Simulation summary

We ran PBE+D3(BJ) on Al3 As2 P1 [No. 156] (-0.5% biaxial strain in the (0001) plane) and found that its theoretical E_g is 1.36 eV.
When Mo1 N1 Ti1 [No. 43] is calculated with r2SCAN, the density of states N(E) averaged over approximately E_F ± 0.4 eV is 0.687 states/eV per atom.
When ThCr2Si2-type BaRh2As2 [I4/mmm] (+1% uniaxial strain along [100]) is calculated with PW91, the volume is 21.9 Å^3/atom.
We ran PBE on a 2D sheet of In4 S1 Se2 Te1 (remark: doubtful) and found that its CBM depth below vacuum is 4.12 eV.
When In3As2Sb [P3m1] is calculated with PBE, the bulk elastic modulus is 44 GPa.
When Co2 Mo1 [No. 227] is calculated with PBEsol, the density of states N(E) averaged over approximately E_F ± 0.2 eV is 1.679 states/eV per atom, the DOS spin polarization near E_F is -17.37 % and the maximum site-projected spin moment is 0.521 μ_B.
We ran MACE-MPA-0 (machine-learned potential) on Li8SiO6 (octalithium silicate) [No. 185] and found that its volume is 9.4 Å^3/atom. As measured, it has a volume of 9.03 Å³/atom (diffraction).
We ran HSE06 on a 2D sheet of Sb1 Sc1 Se1 Te2 (+4% biaxial strain in its plane) and found that its theoretical E_g is 1.47 eV.
We ran r²SCAN+rVV10 on Mo2 S1 Te3 [No. 44] and found that its volume is 24.1 Å^3/atom.
When CoP4 (cobalt tetraphosphide) [No. 71] (at 6 GPa) is calculated with SCAN, the density of states N(E) averaged over approximately E_F ± 0.2 eV is 0.470 states/eV per atom.
When Ca2 O6 Si1 Ti1 [No. 123] (+1% uniaxial strain along [110]) is calculated with PBEsol, the strain energy is 0.942 meV atom⁻¹ and the uniaxial stress (tension positive) is 3.218 GPa.
When Pb2 Sn1 Te4 [No. 40] is calculated with MACE-MPA-0 (machine-learned potential), the G_H is 4.26 GPa, the modulus of elasticity (Hill average) is 11.71 GPa, the ν (Hill average) is 0.373, the longitudinal sound velocity v_l (polycrystalline) is 1.787 km/s, the transverse acoustic velocity v_T in polycrystalline form is 0.805 km/s and the Debye temperature from elastic constants is 80.68 K.
We ran HSE03 on Co1 Cr4 Mg1 O8 [No. 216] (remark: not the ground state) and found that its magnetic moment is 1.07 μ_B/atom.
We ran r2SCAN on As1 Ce2 Ga1 Sb4 [No. 107] (-2.4% biaxial strain in the (001) plane) and found that its lattice strain perpendicular to the (001) planes is 3.394 %.
When BaCl2 (barium chloride) [No. 189] is calculated with SevenNet-l3i5+D3(BJ) (machine-learned potential), the lowest optical-branch frequency at the BZ center (negative for an imaginary mode) is 37.45 cm⁻¹.
We ran LDA on Er2CuAl3 [R-3m] and found that its magnetic moment is 0.81 μ_B/atom.
When Si2 Ti1 Zr1 [No. 47] is calculated with PET-OMat-S (machine-learned potential), the volume is 16.5 Å^3/atom.
We ran LDA on TaMoRu3Co3 [Pm] (remark: doubtful: it includes the strain energy of another functional's geometry) and found that its formation energy per atom is -0.13 eV atom⁻¹.
We ran HSEsol on rhombohedral lanthanum ferrite [No. 167] and found that its maximum site-projected spin moment is 4.017 μ_B. When LaFeO3 (Pnma) is measured, the ordered moment is 4.6 μB (for Fe).
We ran MACE-MPA-0 (machine-learned potential) on Ge5Si9 [R3m] (-3% biaxial strain in the (10-10) plane) and found that its strain energy is 20.34 meV atom⁻¹ and its mean in-plane stress (negative in compression) is -5.230 GPa.
When Ga2 S5 Sn2 [No. 164] is calculated with LDA (remark: without LO-TO splitting), the highest-frequency Γ mode without LO–TO splitting is 308 cm⁻¹.
We ran MACE-MPA-0 (machine-learned potential) on Al1 Ga1 O3 [No. 160] (+2% biaxial strain in the (0001) plane, other dimensions held) and found that its strain energy is 12.28 meV atom⁻¹ and its mean in-plane stress (negative in compression) is 9.412 GPa.
We ran PBE on MgHgSe2 [P-4m2] and found that its G_H is 14.80 GPa, its modulus of elasticity (Hill average) is 39.89 GPa, its elastic modulus C11 is 69.76 GPa, its elastic modulus C12 is 25.93 GPa and its elastic modulus C13 is 37.48 GPa.
We ran PET-OMat-S (machine-learned potential) on Se2 Te5 Zn7 [No. 160] (-2.4% biaxial strain in the (0001) plane) and found that its strain energy is 10.19 meV atom⁻¹ and its mean in-plane stress (negative in compression) is -2.517 GPa.